compound & symmetry & case & theory & volume [Å³/atom] & lab value \\
\hline
HfZrO4 & P-4m2 & +2% biaxial strain in the (001) plane & SevenNet-0+D3(BJ) (machine-learned potential) & 11.6 & - \\
Pb2SeTe & P-4m2 & - & GGA-PBEsol & 42.4 & - \\
SnGe3O8 & C2/m & - & GGA-PBE & 10.4 & - \\
MgCdF4 & Cmmm & +3% biaxial strain in the (010) plane & PET-OMAD-S (machine-learned potential) & 13.8 & - \\
Al2TeSe & R3m & - & PBEsol+D3(BJ) & 26.1 & - \\
α-GeTe & - & - & DFT-LDA & 26.4 & GeTe (Fm-3m): volume 26.81 Å³/atom (diffraction) \\
3R-LaCuO2 & - & (0001) biaxial strain, ε = +1.5% & r²SCAN & 18.4 & unstrained LaCuO2 (R-3m): volume 18.10 Å³/atom (diffraction) \\
Ge9Si2C5 & Pm & - & DFT-LDA & 16.4 & - \\
hexagonal close-packed Ir & - & - & GFN1-xTB (tight binding) & 15.4 & Ir (Fm-3m): volume 14.15 Å³/atom (diffraction) \\
Li2CdSiTe4 & I-4 & - & GGA-PBE & 31.7 & - \\
NbCrN2 & P3m1 & - & PET-OMat-S (machine-learned potential) & 12.0 & - \\
pyrochlore La2Ti2O7 & - & - & r²SCAN & 12.9 & La2Ti2O7 (P21): volume 12.65 Å³/atom (diffraction) \\
Cd3SSe2 & R3 & - & r²SCAN & 27.7 & - \\
Ti4CN3 & Pm-3m & pressurized to 7.5 GPa & r²SCAN & 9.4 & - \\
α-LaB3O6 & - & (001) biaxial strain, ε = +2.4% & GGA-PBEsol & 10.7 & unstrained LaB3O6 (C2/c): volume 10.53 Å³/atom (diffraction) \\
CuGaPCl & I212121 & (100) biaxial strain, ε = +1% & GGA-PBEsol & 20.3 & - \\